Calculated properties

[HSE] BaMgAg2V2O8 (P-3), +0.75% uniaxial strain along [1-100]: min. optical phonon freq. at Γ (imag. as negative) = 40.30 cm^-1
[MACE-MPA-0 (machine-learned potential)] TiIr (Pmma): average volume per atom = 15.1 Å³ per atom; vs lab value: TiIr (P4/mmm): volume = 14.74 Å³/atom (diffraction)
[TM] InBi (No. 129) (remark: doubtful: it relaxed to a cell whose proportions differ from the given one's by over 8%): electronic DOS in a window of about ±0.2 eV centered on the Fermi energy = 0.292 states/eV per atom, mean Fermi speed = 6.708 10⁵ m/s
[r2SCAN+rVV10] TiPt2Se6 (No. 164), at a pressure of 8 GPa: electronic DOS in a window of about ±0.2 eV centered on the Fermi energy = 0.248 states/eV per atom
[r²SCAN] Ta2NbW5 (No. 115): average volume per atom = 16.5 Å³ per atom
[DFT-LDA] WCuAl4 (No. 139): theoretical VBM–CBM gap = 0.00 eV
[DFT-LDA] KNa2Au3BiSb (R3m): formation energy per atom = -0.36 eV/atom
[r²SCAN] MgTi5Al2 (No. 65): formation energy per atom = -0.18 eV/atom
[r²SCAN] ScZr3 (Pmm2): unscreened plasma energy averaged over polarisation directions = 2.944 eV, orientationally averaged ρλ figure of merit = 22.70 10⁻¹⁶ Ω m²
[LDA+U] NaMgZnBO3Br2 (No. 146) (remark: doubtful): direction-averaged hole mass mh (harmonic mean) = 2.879 m_e
[PET-MAD-S 1.6 (machine-learned potential)] W3Mo3SnGe (No. 146): average volume per atom = 15.9 Å³ per atom
[DFT-LDA] ScCu2Si2 (No. 139): average volume per atom = 13.9 Å³ per atom
[GGA-PBEsol] BaRu2SiP (No. 107): c33 = 75.28 GPa, c44 = 56.08 GPa, unscreened plasma energy averaged over polarisation directions = 3.661 eV, basal-plane Drude plasma energy ħω_p = 3.246 eV, unscreened plasma frequency along c = 4.374 eV, orientationally averaged ρλ figure of merit = 19.18 10⁻¹⁶ Ω m²
[r2SCAN+rVV10] PbC2N2S2 (No. 2): formation energy per atom = 0.01 eV/atom; vs lab value: PbC2N2S2 (C2/c): formation enthalpy = 115.06 kJ/mol
[r²SCAN] Be2SnGeAs4 (No. 82), ε_biax = -1% in the (001) plane: strain energy per atom = 1.826 meV/atom, direction-averaged in-plane stress σip (positive for tension) = -1.415 GPa
[HSE] SrLa2O4 (No. 63): theoretical minimum vertical band gap = 4.092 eV